DFT results

Na3AuO (space group Pm-3m, no. 221) / DFT-PBEsol / CBM effective mass: 0.23 m_0
hcp zinc metal / DFT-r2SCAN (remark: doubtful: the k-mesh, or the interpolation on it, may be too coarse) / lattice parameter a: 2.622 Å / c-axis length: 4.823 Å / mass density: 7.559 g/cm³ / average nearest-neighbor distance: 2.622 Å [experiment: a = 2.665, c = 4.947 Å (hcp, 298 K), density = 7.13 g/cm³ (at STP)]
InAl2As2Sb (space group P3m1, no. 156) / r2SCAN+rVV10 / formation energy from the elements: -0.36 eV/atom
ZrCoNiSi2 (space group I-4m2), (100) surface, 7.4 Å film / DFT-PBEsol / net magnetization: 0.00 μB per atom
In3GaAlPAs4 (space group Cm, no. 8) / vdW-DF / CBM effective mass: 0.04 m_0
HgCdSe2(11-20) slab (space group P3m1, no. 156), 8.8 Å thick / RPBE / EA: 4.43 eV
Hg3SeTe2 (space group P3m1, no. 156), I-for-Se substitution, 1/4 substitution / DFT (LDA) / energy of substitution: -0.25 eV
Pb2Sn2SeS5, sheet / DFT (LDA) / calculated E_gap: 0.00 eV
Ta3Nb3C2N4 (space group Cm) / DFT-PBEsol / lattice parameter a: 12.09 Å / b-axis lattice constant: 2.997 Å / c-axis length: 7.517 Å
CdSnO3 (cadmium metastannate), thin (0001)-oriented layer, thickness: approx. 15 Å, indexing: ordered cell, substitution: Sr for outermost Cd / PBE+D3 / VBM depth below vacuum: 3.10 eV
BaPI(010) slab (space group Cc, no. 9), 5.1 Å thick / DFT-PBE (remark: doubtful: the cells may differ in a second way, such as a distortion that only some of them made, so their differences needn't come from the stated change) / calculated E_gap: 1.17 eV
Cd2SbPS6 (space group Cm, no. 8), 2D form, layer count 1 / PBE+D3 / formation energy from the elements: -0.31 eV/atom
HfZrN2 (space group P-3m1, no. 164), neutral N monovacancy (next to 6 Zr), 32-site supercell, all Δμ = 0 relative to the elemental phases / DFT-PBE (remark: doubtful: it includes the strain energy of another functional's geometry) / energy of formation: 3.43 eV
SiO2 (space group Pna21) / HSEsol / calculated direct band gap: 7.365 eV [experiment: SiO2 (P42/mnm): optical gap = 8.75 eV (single crystal, 290 K, optical absorption threshold)]
NiFe(001) slab (space group Cccm, no. 66), 6.2 Å thick / DFT-PBE / density of electronic states g(E) within roughly 0.2 eV on either side of the Fermi level: 1.050 states/eV per atom / spin polarisation of the electronic states near the Fermi level: -62.93 % / largest local magnetic moment (spin contribution): 2.932 μB
LiTi2O4 spinel / DFT-PBEsol / atomic volume: 10.4 Å3/atom [experiment: volume = 10.55 Å³/atom (diffraction)]
Cd3MgZn2S4Se2 (space group P3m1, no. 156) / PBE0 / calculated width of the largest electronic gap close to E_F: 2.974 eV / calculated energy gap between occupied and unoccupied states: 2.974 eV
Ti2Sn2S7Se (space group Cm, no. 8), 2D form, layer count 1 / PBE+D3(BJ) / density of electronic states g(E) within roughly 0.2 eV on either side of the Fermi level: 0.158 states/eV per atom
bcc columbium(111) slab, 6.6 Å thick / rev-vdW-DF2 (remark: doubtful: it includes the strain energy of another functional's geometry) / surface energy: 2.70 J m-2 [experiment: Nb (Im-3m): mean surface energy = 2.1 J/m² (high temperature, near melting point)]
Ru2Ni(11-20) slab (space group P-3m1, no. 164), 5.3 Å thick / AM05 / calculated E_gap: 0.00 eV
α2-Ti3Ga, In-for-Ga substitution, 1/6 substitution / PET-MAD-S 1.6 (machine-learned potential) / energy of substitution: 0.84 eV
Ga3Al3As5Sb (space group P3m1, no. 156), neutral As monovacancy (site 2 of 5), 48-site supercell, all Δμ = 0 relative to the elemental phases / r2SCAN+rVV10 (remark: doubtful: it includes the strain energy of another functional's geometry) / energy of formation: 4.36 eV
zinc-blende HgSe (space group F-43m), (110) surface, 13.0 Å film / DFT-PBEsol / EA: 5.03 eV
Cu2CoO3(100) slab (space group Pmmn, no. 59), 3.8 Å thick / DFT-PBE (remark: not the ground state) / VBM depth below vacuum: 5.85 eV